- Au2PbP2 (space group Cmcm): r2SCAN+rVV10 net transport spin polarization along the majority-spin direction 0.00 %, √⟨v_F²⟩ 8.00 10⁵ m/s, min. plasma freq. over all directions 4.88 eV, ρ × λ 15.6 10⁻¹⁶ Ω m², ρ_0λ along the optimal transport axis 12.9 10⁻¹⁶ Ω m², resistivity × electron MFP, worst axis 19.1 10⁻¹⁶ Ω m²
- NbTe3Br (space group No. 15), temperature: 300: r2SCAN+rVV10 κ_ph ∥ c (300 K, BTE, r2SCAN) 5.19 W m-1 K-1
- Ag2InAlO4 (space group No. 164): AMSET without the carriers' screening of phonons (r2SCAN's bands fitted to HSE06's, with spin-orbit coupling) AMSET electron drift mobility at T = 900 K 16 cm²/(V s), maximum n-type power factor at 900 K (AMSET) 3.3 μW/(cm K²), thermoelectric power from AMSET for 10¹⁹ electrons/cm³ at 900 K -305 uV/K, peak n-type ZT at 900 K with an assumed lattice thermal conductivity 0.25, AMSET-calculated n-type mobility at 900 K along the axis with the second-highest mobility 14 cm²/(V s), inverse electron lifetime due to polar phonons in the impurity-free crystal at 900 K 228.4 per ps
- Ba2HfTe4 (space group No. 55): r2SCAN+rVV10 calculated band gap E_g 0.70 eV
- Hf3TiSn4O12 (space group No. 148): DFT (r2SCAN) net spin moment 0.00 μB per atom
- UNbO5 (space group No. 12): DFT (r2SCAN) calculated band gap E_g 1.21 eV
- SrLa2B15H2 (space group No. 139), wavelength: 633, thickness: 10: DFT-PBEsol red–green coordinate a* -8, b* (yellowness/blueness) -4, CIELAB chroma C*_ab 9, solar absorptance of a flat surface 54 %, visible light transmission (VLT) at 10 nm film thickness 60 %, hyperbolic window width ΔE 0.26 eV
- ScZr3Ru4 (space group No. 166): DFT (r2SCAN) V/N 17.1 Å3/atom
- VF3 (space group Cmcm): DFT (r2SCAN) V/N 14.7 Å3/atom; vs lab value: VF3 (R-3c): volume 12.95 Å³/atom (diffraction)
- RbBaTiNbO6 (space group No. 160): DFT (r2SCAN) ρ_calc 5.71 g/cm^3, formation energy ΔE_cp relative to the most competing phases 28 meV/atom, cohesion energy 6.14 eV per atom
- RuVO4 (space group No. 113): r2SCANh V/N 10.1 Å3/atom
- Cu2B2TeSe3 (space group P21): hybrid DFT (HSE06) E_form -0.15 eV per atom